Sn7Hg2Au6Co6Nb7 in Amm2, #38 / r²SCAN / atomic volume 17.9 Å³/atom
NiBaP in P63/mmc, #194 / r²SCAN / atomic volume 22.0 Å³/atom
LiGaSe2 in Pmc21 / r2SCAN+rVV10 / atomic volume 22.9 Å³/atom; vs measured: LiGaSe2 (Pna21): volume = 22.98 Å³/atom (diffraction)
Pd3Ni18Ta7 in Pmmn, #59 / r²SCAN / atomic volume 12.5 Å³/atom
GaCuLa4P2F2 in P63/mmc, #194 / r²SCAN / atomic volume 22.9 Å³/atom
BiAl2La8Ba2O3Te in Cmmm, #65 / r2SCAN+rVV10 / atomic volume 28.1 Å³/atom
In8BeSr3I32 in Cm, #8 / optB86b-vdW / atomic volume 43.6 Å³/atom
Ag2MgSiSe4 in I-42m / HSEsol / atomic volume 24.5 Å³/atom
SnPtNi6 in Fm-3m, #225 / r²SCAN / atomic volume 12.2 Å³/atom
Nd7CO10 in P-1, #2 / r²SCAN / atomic volume 15.6 Å³/atom
MgCuAsO4 in Cmcm, #63 / r²SCAN / atomic volume 11.0 Å³/atom
IrY3O6 in R-3, #148 / HSE06 / atomic volume 13.7 Å³/atom
Al3Ca in P63/mmc, #194 / r2SCAN+rVV10 / atomic volume 20.8 Å³/atom
NbFeYCaO6 in P21, #4 / r²SCAN / atomic volume 11.9 Å³/atom
Mg2Ba6Li4NF17 in Cmmm, #65 / r²SCAN / atomic volume 13.2 Å³/atom
ZnN6 in P21/c, #14 / r2SCAN+rVV10 / atomic volume 13.3 Å³/atom
Ti3N4 in P-3m1, #164 / r²SCAN / atomic volume 9.5 Å³/atom
Mg2NbN3 in C2/m / r²SCAN / atomic volume 10.4 Å³/atom
Ta4Mn5O15 in P3c1, #158 / HSE06 / atomic volume 11.4 Å³/atom
CuGePSe in R3m, #160 / r²SCAN / atomic volume 20.3 Å³/atom
Cu4Al5Si4O18 in Pm / r2SCAN+U+rVV10 / atomic volume 10.7 Å³/atom
Fe3Nb2Si in P63/mmc, #194 / r²SCAN / atomic volume 13.4 Å³/atom
CdPb4Se5 in R-3m, #166 / r2SCAN+rVV10 / atomic volume 27.6 Å³/atom
PoO2 in Fm-3m, #225 / r2SCANh / atomic volume 13.3 Å³/atom; vs measured: volume = 14.93 Å³/atom (diffraction)
CaPd3S4 in Pm-3n / r²SCAN / atomic volume 18.5 Å³/atom
Nb2N3 in P-4m2 / r²SCAN / atomic volume 10.3 Å³/atom
ScKTe2 in P63/mmc, #194 / r²SCAN / atomic volume 32.7 Å³/atom
GaIn3Pt4Nb4 in I-42m, #121 / r2SCAN+rVV10 / atomic volume 19.5 Å³/atom
TaZr2Si2 in P4/mbm, #127 / PBEsol / atomic volume 17.2 Å³/atom
InSc2TlTe4 in R-3m, #166 / r2SCAN+rVV10 / atomic volume 30.6 Å³/atom
α-CaSiO3 in C2/c, #15 / r²SCAN / atomic volume 13.2 Å³/atom; vs measured: volume = 13.28 Å³/atom (diffraction)
Ti3Ge2Si2Se in I-4m2 / r²SCAN / atomic volume 15.8 Å³/atom